Computed values

Q: What does DFT (PBEsol) give for ordered Mg₀.₅Zn₀.₅S (P3m1) (+3% uniaxial strain along [1-100], other dimensions held)?
A: The calculated band gap Eg is 2.2 eV.

Q: What does rMS-RPBEl give for zinc blende mercury sulfide (+2.4% shear strain between [110] and [001])?
A: The calculated band gap Eg is 0.0 eV.
In the lab, HgS (F-43m) shows an optical gap of 0.54 eV (film, absorption edge from transmission and reflection).

Q: What does DFT-LDA give for MoAgCu2 (Pmm2)?
A: The calculated band gap Eg is 0.0 eV.

Task: estimate the evGW@r2SCAN result for BeZnSe2 (Pmc21).
Answer: calculated band gap Eg 4.2 eV

Task: estimate the hybrid DFT (HSE06) result for InCdTi₁₀ (C2/m) (-3% uniaxial strain along [100]).
Answer: calculated band gap Eg 0.0 eV

Q: What does OFR2 give for Ca2PtAuN (P4/mmm)?
A: The calculated band gap Eg is 0.0 eV.

Q: What does vdW-DF2 give for ZnSrOTe (P6₃mc)?
A: The calculated band gap Eg is 1.4 eV.

Q: What does hybrid DFT (HSE06) give for Pd₂CoCr (P4/mmm) (remark: doubtful: it relaxed to a cell whose proportions differ from the given one's by over 8%)?
A: The calculated band gap Eg is 0.0 eV.

Task: estimate the DFT (r2SCAN) result for K₂RbTeF (P4/mmm).
Answer: calculated band gap Eg 2.9 eV

Task: estimate the optB88-vdW result for Al₂Ga₂N₃As (P3m1) (+3% biaxial strain in the (0001) plane, other dimensions held).
Answer: calculated band gap Eg 0.0 eV

Q: What does hybrid DFT (HSE06) give for Zn₂PdBa (R-3m) (+1.2% biaxial strain in the (0001) plane)?
A: The calculated band gap Eg is 0.0 eV.

Task: estimate the AM05 result for MgHfGa6 (P4/mmm).
Answer: calculated band gap Eg 0.0 eV

Task: estimate the DD-RSH-CAM result for In₂YRbF₆ (R3) (at 3 GPa).
Answer: calculated band gap Eg 5.3 eV

Task: estimate the hybrid DFT (HSE06) result for Al₃BP₄ (Pmm2).
Answer: calculated band gap Eg 1.7 eV

Task: estimate the hybrid DFT (HSE06) result for Cu3TaS3Te (R3m) (+2.25% shear strain between [0001] and [1-100]).
Answer: calculated band gap Eg 2.4 eV

Task: estimate the hybrid DFT (HSE06) result for Pb₂ZnZr (P4/mmm) (at 1.5 GPa).
Answer: calculated band gap Eg 0.0 eV

Task: estimate the DFT (PBEsol) result for smithsonite (zinc carbonate) (at 3 GPa).
Answer: calculated band gap Eg 3.7 eV

Q: What does DFT (r2SCAN) give for cadmium cyanamide (R-3m) (-0.5% biaxial strain in the (0001) plane)?
A: The calculated band gap Eg is 2.8 eV.

Q: What does vdW-DF-C09 give for PdMo₄Si₅ (P4/mmm)?
A: The calculated band gap Eg is 0.0 eV.

Q: What does hybrid DFT (HSE06) give for Mg₆Ca₃Sr₂Ba (C2/m)?
A: The calculated band gap Eg is 0.0 eV.

Q: What does hybrid DFT (HSE06) give for GaAgI₄ (I-4) (at 3 GPa)?
A: The calculated band gap Eg is 3.0 eV.

Task: estimate the HSE12 result for Pt₅SiP (P4/mmm).
Answer: calculated band gap Eg 0.0 eV

Task: estimate the DFT (PBEsol) result for wurtzite cadmium selenide (at 1 GPa).
Answer: calculated band gap Eg 0.6 eV
Experimentally, CdSe (P63mc) at ambient pressure has a band gap of 1.7 eV (300 K).

Task: estimate the DFT (r2SCAN) result for Zn5S2SeTe2 (Cm).
Answer: calculated band gap Eg 1.5 eV